Calculated properties

wurtzite AlAs in P63mc, on the lattice of GaAs by r2SCAN => bulk modulus B_0 79 GPa; vs experiment: unstrained AlAs (F-43m): bulk modulus = 74 GPa (X-ray diffraction in a diamond anvil cell)
Ga4Al2N3P3 in Cm by MACE-MPA-0 (machine-learned potential) => bulk modulus B_0 93 GPa
VNiSi in F-43m by PBEsol => bulk modulus B_0 184 GPa
LaInTe3 in P3m1 by MACE-MPA-0+D3(BJ) (machine-learned potential) => bulk modulus B_0 33 GPa
Pt2Ni6GeSi7 in Pm by SevenNet-0 (machine-learned potential) => bulk modulus B_0 152 GPa
CdHgSe2 in P-4m2 by PBEsol => bulk modulus B_0 52 GPa
CdS in P63mc, on the lattice of CdSe by revPBE+D3(BJ) => bulk modulus B_0 31 GPa; vs experiment: unstrained CdS (P63mc): bulk modulus = 61.5 GPa
KSn2PCl6 in P4/mmm by PET-OMAD-S (machine-learned potential) => bulk modulus B_0 25 GPa
MgScB4 in Pmmm by SevenNet-0 (machine-learned potential) => bulk modulus B_0 137 GPa
ilmenite-type ZnGeO3 by rigid-ion Morse (force field) => bulk modulus B_0 192 GPa
Al by r2SCAN => bulk modulus B_0 92 GPa; vs experiment: bulk modulus = 72 GPa (298 K)
K2TaAsO6 in Fm-3m by MACE-MPA-0 (machine-learned potential) => bulk modulus B_0 161 GPa
GeSSe in P3m1 by rev-vdW-DF2 => bulk modulus B_0 36 GPa
In2PAs in P3m1 by LDA => bulk modulus B_0 62 GPa
WZ InAs by PBE => bulk modulus B_0 48 GPa; vs experiment: InAs (zincblende, F-43m): bulk modulus = 60 GPa
HfTi3N4 in Pm-3m by PBEsol => bulk modulus B_0 291 GPa